mu-Fe₇Ta₆(101̄1) surface, a half-occupied layer of Ta termination above Ta and Fe | r²SCAN | work function Φ: 4.10 eV
CRh₃Sc(110) surface (Pm3̄m), ScRhC termination above 2 Rh | r²SCAN | work function Φ: 4.07 eV
B₂Ce₃N₃Ni₂(103) surface (I4/mmm), Ce termination above Ce and Ni | r²SCAN | work function Φ: 2.71 eV
kagome FeSn (P6/mmm), (0001) surface, ending in half a plane of Sn over Fe3Sn | r²SCAN | work function Φ: 4.68 eV [expt.: FeSn (hexagonal kagome (alternating Fe3Sn and Sn2 layers), P6/mmm): work function = 4.1 eV (film, (0001) face, secondary electron cut-off photoemission)]